Calculated properties

Pt5ScSb in P4/mmm, +1.2% uniaxial deformation along [100] / PET-OMat-S (machine-learned potential) / volume: 17.7 A^3/atom
TlSc3 in Pm-3m / r2SCAN / volume: 23.1 A^3/atom
Cs2RbMnO4 in Imm2, spins parallel / r2SCAN / volume: 22.8 A^3/atom
Mg2GeS4 in P-3m1 / MACE-MPA-0 (machine-learned potential) / volume: 21.0 A^3/atom
AuAgCa2As2 in Pmma / r2SCAN / volume: 22.4 A^3/atom
HgCd2Pb2Se5 in Cm / PBEsol / volume: 31.5 A^3/atom
chalcopyrite SnZnAs2 in I-42d, +0.8% uniaxial deformation along [110] / PET-OMAD-S (machine-learned potential) / volume: 25.1 A^3/atom [experimental value: unstrained SnZnAs2 (I-42d): volume = 25.04 Å³/atom (diffraction)]
CuRu5W2 in Amm2 / MACE-MPA-0 (machine-learned potential) / volume: 14.2 A^3/atom
LaLuAsBi in R3m, ε_biax = +1.5% in the (0001) plane / PBEsol / volume: 28.8 A^3/atom
YRu3AlSn in P-6m2 / PET-OMat-S (machine-learned potential) / volume: 18.4 A^3/atom
Ni2PtCo3W2 in Pmm2, -0.75% uniaxial deformation along [001] / r2SCAN / volume: 12.1 A^3/atom
Mn2Co2Pd2GaAl in P-4m2 / PBEsol / volume: 12.8 A^3/atom